When rhombohedral ordered InAl0.25Ga0.75O3 (space group R3, rhombohedral) is calculated with DFT-PBE, the ΔHf is -1.77 eV/atom.
When orthorhombic ZrO2 (zirconia) (space group Pca21, orthorhombic) is calculated with DFT-PBE (remark: doubtful: it includes the strain energy of another functional's geometry), the ΔHf is -3.39 eV/atom. Experiment gives ZrO2 (baddeleyite, P21/c) a formation enthalpy of -258.2 kcal/mol, or -3.732 eV/atom.
When Pt3Se4Te2 (space group P3m1) is calculated with PBE+D3(BJ), the ΔHf is -0.37 eV/atom.
When ScYAlN3 (space group Cc) is calculated with PET-OMAD-S (machine-learned potential), the ΔHf is -1.63 eV/atom.
We ran PW91 on trigonal Hf2TiSi3C6 (space group P31m, trigonal) (remark: doubtful: it includes the strain energy of another functional's geometry) and found that its ΔHf is -0.14 eV/atom.
We ran PET-MAD-S 1.6 (machine-learned potential) on monoclinic cadmium aluminum tin antimonide CdAl2SnSb4 (space group Cm, monoclinic) and found that its ΔHf is -0.16 eV/atom.
When monoclinic Sr-Pd-In compound Sr2Pd2In (space group C2/c, monoclinic) is calculated with DFT (LDA), the ΔHf is -0.72 eV/atom.
When monoclinic HfSiO4 (hafnium silicate) (space group P21, monoclinic) is calculated with DFT-PBE (remark: doubtful: it includes the strain energy of another functional's geometry), the ΔHf is -3.02 eV/atom. Experiment gives HfSiO4 (I41/amd) a formation enthalpy of -2050 kJ/mol (powder, 298 K, drop solution calorimetry).
We ran rev-vdW-DF2 on a sheet of beta-MgCl2 (space group P-3m1) (1 layer) and found that its ΔHf is -2.02 eV/atom.
When rhombohedral Sb2SeTe2 (space group R3m, rhombohedral) is calculated with PET-MAD-S 1.6 (machine-learned potential) (remark: doubtful: it includes the strain energy of another functional's geometry), the ΔHf is -0.15 eV/atom.
When rhombohedral ScAlO3 (scandium aluminate) (space group R3c, rhombohedral) is calculated with vdW-DF-C09 (remark: doubtful: it includes the strain energy of another functional's geometry), the ΔHf is -3.53 eV/atom.
When Li4Mg3Cd (space group R-3m) is calculated with DFT-r2SCAN, the ΔHf is -0.11 eV/atom.